First-principles data

Crystal, Symmetry, Case, Method, Remark, Result, experiment
ZrAuGe, "P-6m2, hexagonal", -, PBEsol, -, mean atomic volume 18 Å³/atom, -
SnSi3Ge4, "P3m1, trigonal", -, LDA, -, density of states within about 0.2 eV of the Fermi energy 0.105 states/eV per atom, -
LiCdAlTe3, "Cm, monoclinic", -, PBEsol, -, formation enthalpy -0.6 eV/atom, -
GaAlN2, P4/mmm, -, WC, without LO-TO splitting, highest optical phonon frequency at Γ 657 cm-1, -
VGe2 (vanadium digermanide), "P6222, hexagonal", at the lattice parameters of TiGe2, HSE06, doubtful, near-E_F spin polarization -99.82 %; largest single-site spin moment (m_max) 1.253 μ_B, -
Li3GaI4, "I4/mmm, tetragonal", -, r²SCAN, -, mean atomic volume 30 Å³/atom, -
MgSe (magnesium selenide), "P21/m, monoclinic", at 1.5 gigapascals, HISS+SOC, -, computed minimum direct band gap 3.132 eV, "MgSe (zinc blende, F-43m) at ambient pressure: band gap = 4.05 eV (300 K)"
In2B2N2SbAs, "Cm, monoclinic", -, HSE06, -, density of states within about 0.2 eV of the Fermi energy 0.056 states/eV per atom, -
Cs2VMnF6, "Fm-3m, cubic", at the lattice parameters of Rb2VMnF6, SevenNet-0 (machine-learned potential), -, frequency of the lowest Γ-point optical mode (negative values denote imaginary frequencies) 83.34 cm-1, -
ZnHgSe2, "P3m1, trigonal", -, Stillinger-Weber (force field), -, mean atomic volume 25 Å³/atom, -
CdCoOS, P4/nmm, -, v2-sregTM, -, density of states within about 0.2 eV of the Fermi energy 0.241 states/eV per atom; near-E_F spin polarization 30.65 %; largest single-site spin moment (m_max) 0.690 μ_B, -
Rb3NaAuICl2, "Pm, monoclinic", "[100], [010] shear strain component = +1.5%", PBEsol, -, frequency of the lowest Γ-point optical mode (negative values denote imaginary frequencies) 27.60 cm-1, -
SrAg2Cu, "R3m, rhombohedral", -, r²SCAN, -, density of states within about 0.2 eV of the Fermi energy 0.367 states/eV per atom; average Fermi velocity 7.562 10⁵ m/s; isotropically averaged Drude plasma energy 5.316 eV; in-plane Drude plasma frequency 5.897 eV; intraband plasma frequency ω_p (E ∥ c) 3.900 eV; ρ × λ (directional average) 15.13 10⁻¹⁶ Ω m², -
CaAl2O4 (calcium monoaluminate), "P21/m, monoclinic", -, M05, -, computed bandgap energy 8.0 eV, -
ZrO2 (zirconium(IV) oxide), "P42/nmc, tetragonal", "[100], [001] shear strain component = +4.5%", PBEsol, -, computed minimum direct band gap 4.107 eV, "ZrO2 (tetragonal, P42/nmc): smallest direct gap = 5.87 eV (film, nanostructure, 5 nm layers in Al2O3 nanolaminate, Al2O3 absorption subtracted, optical transmission and reflection)"
PtSi2, "Pnnm, orthorhombic", -, HSE06, -, formation enthalpy -0.5 eV/atom, -
MoRh, "P21/m, monoclinic", at the lattice parameters of TaRh, optB86b-vdW, -, density of states within about 0.2 eV of the Fermi energy 0.911 states/eV per atom; average Fermi velocity 4.254 10⁵ m/s, -
h-boron nitride, "P63/mmc, hexagonal", under uniaxial strain of +1.5% in the [1-100] direction, QSGW, -, computed bandgap energy 6.8 eV, "unstrained BN (h-BN, P63/mmc): band gap = 5.97 eV (approximate)"
δ1-molybdenum mononitride, -, -, SCAN+rVV10, -, mean atomic volume 10 Å³/atom, MoN (P63mc): volume = 10.01 Å³/atom (diffraction)
Ba2ScTaO6, "Fm-3m, cubic", at the lattice parameters of Ba2FeTaO6, rev-vdW-DF2, -, computed bandgap energy 3.2 eV, "unstrained Ba2ScTaO6 (Fm-3m): band gap = 4.66 eV (powder, diffuse reflectance)"
Sc3AsS2Se4, "Cm, monoclinic", "under uniaxial strain of +2.25% in the [010] direction, other dimensions fixed", rVV10, -, frequency of the lowest Γ-point optical mode (negative values denote imaginary frequencies) 56.98 cm-1, -
CdSiPBi, "I212121, orthorhombic", "under uniaxial strain of +2.4% in the [010] direction, other dimensions fixed", r²SCAN, -, elastic strain energy 3.876 meV atom⁻¹; uniaxial tensile stress (negative in compression) 1.914 GPa, -
FeTe (ferrous telluride), "P63/mmc, hexagonal", -, LDA, -, computed bandgap energy 0.0 eV, -
CdZn2SeTe2, "Imm2, orthorhombic", -, MACE-MPA-0 (machine-learned potential), -, mean atomic volume 30 Å³/atom, -